{"compound": "Ga3AlN3P", "space_group": "Cm, no. 8", "system": "(010) surface, thickness t = 5.0 Å", "method": "r2SCAN+rVV10", "calculated E_gap [eV]": 1.7}
{"compound": "Hf3TiNb2N6", "space_group": "C2/m", "system": "(100) surface, 6.7 Å film", "method": "PBE", "average nearest-neighbor distance [Å]": 2.156, "slab thickness d between the centres of the outermost atoms [Å]": 4.674, "minimum interatomic distance [Å]": 2.062}
{"compound": "NbRu2Ti", "space_group": "Fm-3m, no. 225", "system": "(110) surface, thickness t = 4.4 Å", "method": "SevenNet-0 (machine-learned potential)", "surface formation energy [J m⁻²]": 1.2}
{"compound": "BaPdF4", "space_group": "I4/mcm", "system": "neutral Pd vacancy, 24-atom cell, from the pure elements", "method": "MACE-MPA-0 (machine-learned potential)", "formation energy [eV]": 1.7}
{"compound": "tellurium (Te)", "space_group": "Pm-3m, no. 221", "system": "(001) surface, thickness t = 9.6 Å", "method": "LDA", "remark": "doubtful", "density of electronic states g(E) within roughly 0.2 eV on either side of the Fermi level [states/eV per atom]": 0.681}
{"compound": "monoclinic indium(II) selenide", "space_group": "C2/m, no. 12", "system": "two-dimensional crystal, layer number N = 1", "method": "LDA", "IP [eV]": 5.6}
{"compound": "Cs2SiCl6", "space_group": "Fm-3m, no. 225", "method": "HSE06@PBE", "calculated E_gap [eV]": 4.7}
{"compound": "Ta2S5", "space_group": "C2/m, no. 12", "system": "two-dimensional crystal, layer number N = 1", "method": "LDA", "remark": "doubtful: it includes the strain energy of another functional's geometry", "ΔEf [eV per atom]": -0.9}
{"compound": "MnCdV2O7", "space_group": "C2, no. 5", "method": "r²SCAN", "remark": "not the ground state", "K0 [GPa]": 95}
{"compound": "ordered Sr0.5Ca0.5TiO3", "space_group": "I-42m, no. 121", "method": "MACE-MPA-0 (machine-learned potential)", "volume per atom [Å3/atom]": 12}
{"compound": "AuCrS2", "space_group": "R-3m, no. 166", "method": "PBE", "maximum local spin moment [Bohr magnetons]": 2.925}
{"compound": "CdMgSSe", "space_group": "R3m", "system": "(11-20) surface, 8.3 Å film", "method": "r²SCAN", "remark": "doubtful: it includes the strain energy of another functional's geometry", "surface formation energy [J m⁻²]": 0.5}
{"compound": "ordered Hf0.5Ti0.5N", "space_group": "Pmmn, no. 59", "system": "(010) surface, thickness t = 6.6 Å", "method": "PBE", "surface formation energy [J m⁻²]": 1.4}
{"compound": "In2GaSbAs2", "space_group": "P3m1", "system": "Sn substituting for As (next to 3 Ga and 1 In), 1 in 8", "method": "PBEsol", "a [Å]": 4.308, "lattice constant c [Å]": 10.77, "⟨dNN⟩ (dopant site, 4-fold coordination) [Å]": 2.665, "ΔV/V (per-atom volumes) [%]": 1.279}
{"compound": "LiGaS2", "space_group": "Pna21", "method": "MACE-MPA-0 (machine-learned potential)", "volume per atom [Å3/atom]": 21, "experiment": "volume 19.90 Å³/atom (diffraction)"}
{"compound": "ordered In0.25Ga0.75As", "space_group": "Amm2, no. 38", "system": "neutral Va_Ga (site 2 of 2), relative to the pure elements, supercell of 32 atoms", "method": "PET-OMat-S+D3(BJ) (machine-learned potential)", "formation energy [eV]": 2.9}
{"compound": "YSc4GaN6", "space_group": "Cmmm, no. 65", "method": "PBEsol", "volume per atom [Å3/atom]": 12}
{"compound": "ordered In0.75Ga0.25As0.5Sb0.5", "space_group": "Cm, no. 8", "system": "(010) surface, thickness t = 11.0 Å", "method": "PBEsol", "calculated lowest direct bandgap [eV]": 0.494}
{"compound": "ordered Mg0.5Zn0.5S0.5Se0.5", "space_group": "P3m1, no. 156", "system": "(11-20) surface, thickness t = 12.1 Å", "method": "PBE0@PBE", "IP [eV]": 7.1}
{"compound": "RuCoNi", "space_group": "P3m1, no. 156", "method": "PBE", "a [Å]": 2.590, "lattice constant c [Å]": 6.230, "crystal density [g cm⁻³]": 10.03, "average nearest-neighbor distance [Å]": 2.525, "minimum interatomic distance [Å]": 2.506}
{"compound": "NaTl-type LiZn", "method": "PBEsol", "density of electronic states g(E) within roughly 0.2 eV on either side of the Fermi level [states/eV per atom]": 0.305, "avg. Fermi velocity vF [10⁵ m/s]": 10.14}
{"compound": "L12 AuCu3", "space_group": "Pm-3m, no. 221", "system": "(111) surface, thickness t = 4.3 Å", "method": "PBE", "density of electronic states g(E) within roughly 0.2 eV on either side of the Fermi level [states/eV per atom]": 0.310}
{"compound": "ordered Zr0.5Ti0.5O2", "space_group": "I-4m2, no. 119", "method": "PET-OMAD-S (machine-learned potential)", "volume per atom [Å3/atom]": 13}
{"compound": "TiMoN", "space_group": "Imma, no. 74", "system": "(100) surface, thickness t = 4.1 Å", "method": "optB88-vdW", "remark": "doubtful: it includes the strain energy of another functional's geometry", "surface formation energy [J m⁻²]": 2.2}
{"compound": "Sn2GeSeTe2", "space_group": "P3m1, no. 156", "method": "PBEsol", "remark": "doubtful: it includes the strain energy of another functional's geometry", "ΔEf [eV per atom]": -0.3}
{"compound": "ordered HfS1.5Se0.5", "space_group": "Cm, no. 8", "method": "r2SCAN+D3(BJ)", "remark": "doubtful", "hole conductivity effective mass (directional harmonic mean) [m_e]": 0.346}
{"compound": "yttrium(III) fluoride (YF3)", "space_group": "Pm-3m, no. 221", "method": "PET-MAD-S 1.6+D3(BJ) (machine-learned potential)", "volume per atom [Å3/atom]": 20, "experiment": "YF3 (Pnma): volume 11.96 Å³/atom (diffraction)"}
{"compound": "BaAl4", "space_group": "I4/mmm, no. 139", "system": "(100) surface, thickness t = 9.1 Å", "method": "PBEsol", "average nearest-neighbor distance [Å]": 2.835, "slab thickness d between the centres of the outermost atoms [Å]": 7.016, "minimum interatomic distance [Å]": 2.647}
{"compound": "fcc iridium", "system": "(001) surface, thickness t = 5.8 Å", "method": "PBE+rVV10L", "density of electronic states g(E) within roughly 0.2 eV on either side of the Fermi level [states/eV per atom]": 1.185}
{"compound": "Ga2AlAs2Sb", "space_group": "Cm, no. 8", "system": "(010) surface, thickness t = 6.3 Å", "method": "PBEsol+D3", "remark": "doubtful: it includes the strain energy of another functional's geometry", "surface formation energy [J m⁻²]": 0.9}
{"compound": "Nb2WRuN3", "space_group": "Imm2, no. 44", "method": "PBEsol", "density of electronic states g(E) within roughly 0.2 eV on either side of the Fermi level [states/eV per atom]": 0.645}
{"compound": "PdNi", "space_group": "C2/m", "system": "(001) surface, 4.3 Å film", "method": "PBEsol", "density of electronic states g(E) within roughly 0.2 eV on either side of the Fermi level [states/eV per atom]": 1.658, "spin polarization near EF [%]": -69.40, "maximum local spin moment [Bohr magnetons]": 0.835}